DFT results

Ti4CdAg in P4/mmm by r2SCAN meta-GGA -> ρ × λ parallel to the c axis 16.88 10⁻¹⁶ Ω m²
Hg4SeTe3 in I-42m by PET-OMAD-S (machine-learned potential) -> ΔHf -0.1 eV atom⁻¹
TiV2N in No. 129 by rSCAN -> density of states N(E) averaged over approximately EF ± 0.2 eV 0.748 states/eV per atom
MgAuGaSe3 in No. 8 by HSE06 hybrid DFT -> density ρ 5.791 g/cc, average nearest-neighbor distance ⟨dNN⟩ 2.452 Å, length of lattice vector a 13.63 Å, lattice parameter b 4.115 Å, c-axis length 5.990 Å, lattice angle β of the conventional cell 115.7 degrees
CdSn2As2 in No. 166 by rVV10 -> frequency of the lowest Γ-point optical mode (negative values denote imaginary frequencies) 53.88 cm⁻¹
Zn4S3Te in Cm by GGA-PBEsol -> average volume per atom 21 A^3/atom
GaAl2BP4 in R3m, +1.2% biaxial strain in the (0001) plane by M05-2X -> calculated band-gap energy 3.9 eV
Cs2TaNbO6 in No. 160 by PET-OMAD-S (machine-learned potential) (remark: doubtful: the cell is unstable against strain in DFT) -> elastic stiffness coefficient c11 174.2 GPa, elastic stiffness coefficient c12 56.25 GPa, elastic stiffness coefficient c13 13.12 GPa, elastic stiffness coefficient c33 190.5 GPa, elastic stiffness coefficient c44 10.22 GPa
RuB in No. 187, +1% biaxial strain in the (10-10) plane by AM05 -> average volume per atom 10 A^3/atom
Bi2VSbO8 in No. 82, at 10 GPa by r²SCAN+D3(BJ)-ATM -> calculated direct band gap 2.466 eV
VAu3Cu2 in No. 123 by PET-MAD-S 1.6 (machine-learned potential) (remark: not the ground state) -> average volume per atom 15 A^3/atom
HfZrSn2S8 in No. 12 by GGA-PBEsol (remark: without LO-TO splitting) -> highest-frequency Γ mode without LO–TO splitting 324 cm⁻¹
MgScIrNi in No. 216 by r2SCAN meta-GGA -> elastic stiffness coefficient c44 77.99 GPa, Voigt-Reuss-Hill Poisson ratio ν_VRH 0.331, speed of sound (longitudinal, polycrystalline) 4.876 km/s, transverse sound velocity vt of the polycrystalline aggregate 2.451 km/s, elastic-constant Debye temperature TD 330.0 K
Ag2ScF5 in Immm, at 3 GPa by N12 -> direction-averaged optical dielectric constant 2.902, directionally averaged long-wavelength refractive index 1.704
Hf2Ti2As in P-3m1 by LAK (remark: doubtful: the average over energy may be far from the value at the Fermi level itself, and can even change the other way) -> density of states N(E) averaged over approximately EF ± 0.2 eV 0.676 states/eV per atom
Ga2AlAs3 in No. 156 by GGA-PBEsol -> frequency of the lowest Γ-point optical mode (negative values denote imaginary frequencies) 54.95 cm⁻¹, direction-averaged lattice contribution to the thermal conductivity at room temperature 32.13 W m-1 K-1, κL (⊥ c, 300 K) 34.78 W m-1 K-1, c-axis phonon thermal conductivity κph at room temperature 26.83 W m-1 K-1, directionally averaged lattice thermal conductivity at room temperature without isotope scattering 32.55 W m-1 K-1
GaAl2PN2 in P3m1 by r2SCAN meta-GGA -> ΔHf -0.9 eV atom⁻¹
Pb3ZnSTe3 in No. 160 by r2SCAN meta-GGA (remark: doubtful: the gap is so narrow that the bands may be inverted) -> hole effective mass mh* harmonically averaged over directions 0.166 m0
2H-WTe2 in P63/mmc by OFR2 (remark: doubtful: it includes the strain energy of another functional's geometry) -> total-energy difference E − E_R3m -3.92 meV atom⁻¹
PdNiIn2 in No. 225 by GGA-PBEsol -> average volume per atom 16 A^3/atom
Bi2Te2S in C2/m by rVV10 -> average volume per atom 33 A^3/atom; vs measured: Bi2Te2S (R-3m): volume = 32.29 Å³/atom (diffraction)
RbPbI3 in No. 140, on the lattice of CsPbI3 by HSE06 hybrid DFT -> calculated direct band gap 2.168 eV
HfV2S2Se4 in No. 156 by HISS -> max. atomic spin moment ms 1.739 μ_B
ScInAl2N4 in No. 166 by PET-OMAD-S (machine-learned potential) -> GH 140.4 GPa, Young's modulus (Voigt–Reuss–Hill average) 345.7 GPa, elastic stiffness coefficient c11 432.5 GPa, elastic stiffness coefficient c12 143.5 GPa, elastic stiffness coefficient c13 77.74 GPa, elastic stiffness coefficient c33 464.6 GPa
Si2Te3 in R-3m by r²SCAN+rVV10 -> average volume per atom 26 A^3/atom
HfZrMn4 in No. 216, -1% uniaxial strain along [110] by GGA-PBEsol -> average volume per atom 14 A^3/atom
BAl4As5 in No. 82 by r2SCAN meta-GGA -> calculated band-gap energy 1.6 eV
RhIn6 in No. 123, on the lattice of NiIn6 by HSE06 hybrid DFT -> density of states N(E) averaged over approximately EF ± 0.2 eV 0.476 states/eV per atom
Ti2PtPd in No. 123 by MACE-MPA-0 (machine-learned potential) -> frequency of the lowest Γ-point optical mode (negative values denote imaginary frequencies) 82.99 cm⁻¹
AgSn2Te3 in Immm, +3% uniaxial strain along [010] by HSE03 -> average volume per atom 30 A^3/atom
AgMnCdAlO4 in No. 82 by DFT-LDA -> average volume per atom 13 A^3/atom
AlGa3P2As2 in No. 156, at 4 GPa by r2SCAN meta-GGA (remark: without LO-TO splitting) -> highest-frequency Γ mode without LO–TO splitting 448 cm⁻¹